Calculated properties

Calculations on Ba$_{2}$CuAu$_{3}$Al$_{4}$ (P$\bar{4}$m2) with DFT-r2SCAN yield a bare plasma frequency ω$_{pl}$ of 4.09 eV, a r.m.s. Fermi speed of 4.79 ×10⁵ m/s, a resistivity–mean free path product (ρλ) of 16.1 ×10⁻¹⁶ Ω m², a minimum plasma energy ħω_p of 3.28 eV, a highest plasma frequency ω$_{p}$ in any direction of 4.44 eV and a product of resistivity and electron mean free path along the most favourable axis of 13.0 ×10⁻¹⁶ Ω m². With r²SCAN+rVV10, we obtain for Ba$_{3}$Au$_{3}$P$_{2}$ (Cmcm) a bare plasma frequency ω$_{pl}$ of 1.62 eV, a r.m.s. Fermi speed of 2.97 ×10⁵ m/s, a resistivity–mean free path product (ρλ) of 60.4 ×10⁻¹⁶ Ω m², a minimum plasma energy ħω_p of 0.72 eV, a highest plasma frequency ω$_{p}$ in any direction of 2.58 eV and a product of resistivity and electron mean free path along the most favourable axis of 25.7 ×10⁻¹⁶ Ω m². With r²SCAN + spin-orbit coupling, we obtain for Ba6Te2Se3S (C2/m) a valence-band spin splitting Δ$_{v}$ of 0.00 meV, a valence-band spin-splitting coefficient α of 0.00 eV Å, a conduction band spin-splitting energy of 0.00 meV and a conduction-band spin-splitting coefficient α of 0.00 eV Å. With DFT-r2SCAN, we obtain for SrCu6Si2 (P4/mmm) a principal EFG component V$_{zz}$ at the Sr site of -0.22 ×10²¹ V/m², an EFG asymmetry (Sr) of 0.00, a magnitude of e²qQ/h at the Sr site of 1.62 MHz, a max. NQR freq. (Sr) of 0.270 MHz, a principal EFG component V$_{zz}$ at the Si site of 2.57 ×10²¹ V/m² and an EFG asymmetry (Si) of 0.00. With DFT-r2SCAN, we obtain for Ba$_{3}$Mg$_{7}$Al$_{2}$ (R$\bar{3}$m) an imaginary part of the interband dielectric function at 3 eV of 9.0 and an imaginary part of the interband dielectric function at 5 eV of 2.0. With DFT-HSE06, we obtain for ZnSb$_{2}$O$_{6}$ (P$\bar{3}$1m) a calculated E$_{gap}$ of 3.47 eV. As measured, ZnSb2O6 (P42/mnm) has a band gap of 3.35 eV (powder, UV-vis diffuse reflectance). Calculations on AgCd(SO$_{4}$)$_{2}$ (C2/m) with DFT-HSE06 yield a max. abs. magnetic moment per Ag atom (within atomic spheres) of 0.55 Bohr magnetons. With r²SCAN+rVV10, we obtain for C$_{12}$H$_{18}$Cl$_{2}$N$_{2}$O$_{2}$ (P$\bar{1}$) an electron occupation of the 2p subshell per carbon atom of 2.8, a mean energy of the filled carbon 2p states measured from the valence band edge of -5.05 eV, an electron occupation of the 1s subshell per hydrogen atom of 0.6, a mean energy of the filled hydrogen 1s states measured from the valence band edge of -5.68 eV, an electron occupation of the 2p subshell per oxygen atom of 5.0 and a mean energy of the filled oxygen 2p states measured from the valence band edge of -3.01 eV. Calculations on Y3Mg3RhGa2 (P-62m) with DFT-r2SCAN yield a wavelength at the reflectance minimum of 430 nm and a dip reflectance of 39 %. Calculations on TiIrO$_{4}$ (Cmmm) with DFT-r2SCAN yield a bare Drude plasma energy of 3.01 eV, a lowest principal unscreened plasma frequency of 2.86 eV, an energy of the lowest plasmon mode of 1.28 eV, a threshold photon energy ħω_ib for interband absorption of 0.42 eV, a width of the transparent region above the plasmon frequency of 0.00 eV and a fraction of incident sunlight absorbed by an opaque specimen of 69 %. With DFT-r2SCAN, we obtain for Rh$_{5}$Pt$_{4}$ (I4/mmm) a Rh 4d projected DOS at the Fermi level (states/eV per Rh atom) of 1.93 and a Pt 5d projected DOS at the Fermi level (states/eV per Pt atom) of 1.17. With DFT-r2SCAN, we obtain for Cr3Si-type Nb$_{3}$Pt an absorption cross section per unit volume of a small sphere in water from 400 to 700 nm of 9.3 μm²/μm³ and an absorption cross section per unit volume of a small sphere in water from 700 to 1350 nm of 2.9 μm²/μm³. With DFT-r2SCAN, we obtain for Y4ScRu5 (P4/mmm) an elastic constant C$_{11}$ of 222 GPa, an elastic constant C$_{12}$ of 72.9 GPa, an elastic constant C$_{13}$ of 73.7 GPa, an elastic constant C$_{33}$ of 225 GPa, an elastic constant C$_{44}$ of 37.3 GPa and an elastic constant C$_{66}$ of 37.6 GPa. With DFT-r2SCAN, we obtain for YRhCu (Cmcm) a magnitude of e²qQ/h at the Cu site of 29.0 MHz and a max. NQR freq. (Cu) of 14.5 MHz. With r²SCAN+U, we obtain for SrCa$_{5}$Mn$_{4}$Ga$_{2}$O$_{16}$ (Pm) a mean Bader effective charge Q$_{B}$ of Sr of 1.61 e, a mean Bader effective charge Q$_{B}$ of Ca of 1.59 e, a mean Bader effective charge Q$_{B}$ of Mn of 1.90 e, a mean Bader effective charge Q$_{B}$ of Ga of 1.88 e and a mean Bader effective charge Q$_{B}$ of O of -1.31 e. With r²SCAN+U, we obtain for Mg$_{3}$Ti$_{4}$(PO$_{4}$)$_{6}$ (P$\bar{1}$) an energy above hull (E$_{hull}$) of 3 meV per atom and a crystallographic density D$_{x}$ of 3.31 g/cm3.